Calculated properties

- BN (Fmm2), 2D slab, 2 layers: rev-vdW-DF2 calculated energy band gap 4.1 eV [experiment: BN (hexagonal, trilayer, P63/mmc): band gap 6.2 eV (few layers, doped, 3 layers, 4.7 K, scanning tunnelling spectroscopy)]
- 3R-MoS2 (R3m), 2D slab, 4 layers: rev-vdW-DF2 calculated energy band gap 0.8 eV
- 2H-Ag(0001), 4.7 Å film: SCC-DFTB (tight binding) calculated energy band gap 0.0 eV [experiment: bulk Ag (Fm-3m): band gap 0 eV (a metal, no gap)]
- Al3BP4 (P-43m): LAK calculated energy band gap 1.7 eV